First-principles data

According to MACE-MPA-0 (machine-learned potential), BaSrRu2O6 (Fm-3m) has a Hill shear modulus of 60.96 GPa, a Young's modulus (Voigt–Reuss–Hill average) of 162.8 GPa, a second-order elastic constant C11 of 230.1 GPa, a second-order elastic constant C12 of 132.2 GPa, a second-order elastic constant C44 of 70.56 GPa and a ν (Hill average) of 0.335.
According to LDA, ordered Mg0.125Cd0.5Zn0.375O (Pm) (-2.4% uniaxial strain parallel to [001]) has a conduction-band effective mass of 0.09 m₀.
At the r2SCAN level, simple cubic Ge (Pm-3m) shows a volume per atom of 19 Å³ per atom. Experimentally, Ge (Fd-3m) has a volume of 22.63 Å³/atom (298 K, diffraction).
According to CHGNet 0.3.0 (machine-learned potential), Ti (R-3m) has a volume per atom of 17 Å³ per atom. In the lab, Ti (P63/mmc) shows a volume of 17.64 Å³/atom (diffraction).
At the PBE level, SmY2O4Cl (P4/mmm) shows a net spin moment of 0.6 μ_B/atom.
At the PBE0@PBE level, PbSnCl4 (R-3m) ((11-20) biaxial strain, ε = -1.2%) shows a calculated minimum direct band gap of 4.819 eV.
At the PBE level, TlO4Cl (F-43m) ((001) plane strained biaxially by +3%, remaining dimensions unchanged) shows a conduction-band effective mass of 0.83 m₀.
According to PBE, alpha-NaAlO2 (R-3m) (remark: without LO-TO splitting) has a highest-frequency Γ mode without LO–TO splitting of 651 cm^-1.
According to HSE06@PBE, ordered W0.75Mo0.25O3 (I4mm) (under an applied pressure of 3 GPa) has a calculated band-gap energy of 2.0 eV.
According to PBE, InPO4 (Cmmm) (remark: without LO-TO splitting) has a highest-frequency Γ mode without LO–TO splitting of 820 cm^-1.
At the PET-OMat-S (machine-learned potential) level, MnCoPdNi (Pmmm) ((100) biaxial strain, ε = -3%) shows a volume per atom of 12 Å³ per atom.
According to PBEsol, Mo4MnFeB4 (P4/m) ((001) biaxial strain, ε = +3%) has an a-axis length of 5.895 Å, a c-axis lattice parameter of 3.066 Å, a mass density of 8.382 g/cc, a mean nearest-neighbour distance of 2.155 Å, a shortest Fe–X distance (X in the first shell) of 2.386 Å and a d_max from Fe to its first coordination shell of 2.386 Å.
At the revPBE level, CuSnO2 (P4mm) shows a DOS near E_F (about ±0.2 eV) of 0.426 states/eV per atom and a mean magnitude of the group velocity on the Fermi surface of 3.423 10⁵ m/s.
According to PBE, Zr2Nb3N5 (R-3m) (under an applied pressure of 1.5 GPa) has a volume per atom of 11 Å³ per atom.
At the PBE+D3(BJ) level, Mo2SSe3 (P3m1) shows a mass density of 6.704 g/cc, a mean nearest-neighbour distance of 2.485 Å, an a-axis length of 3.242 Å, a c-axis lattice parameter of 12.54 Å and a mean distance d_avg of the 6 nearest atoms from the Mo site of 2.495 Å.
At the optB86b-vdW level, MoH (P42/mmc) (remark: doubtful: it includes the strain energy of another functional's geometry) shows a formation energy per atom of 0.2 eV atom⁻¹.